First-principles data

At the DFT (r2SCAN) level, CeCo4B4-type ErRh₄B₄ shows a cell volume per atom of 11.5 Å³ per atom. Experiment gives it a volume of 11.48 Å³/atom (diffraction). At the r²SCAN+rVV10 level, rhombohedral LaOF shows a cell volume per atom of 15.8 Å³ per atom. As measured, LaOF (R-3m) has a volume of 15.96 Å³/atom (diffraction). At the r²SCAN+rVV10 level, TlPd₂S₃ (P3̄m1) shows a cell volume per atom of 20.8 Å³ per atom. According to r²SCAN+rVV10, La₂IrAu (Fm3̄m) (no spin) has a cell volume per atom of 24.4 Å³ per atom.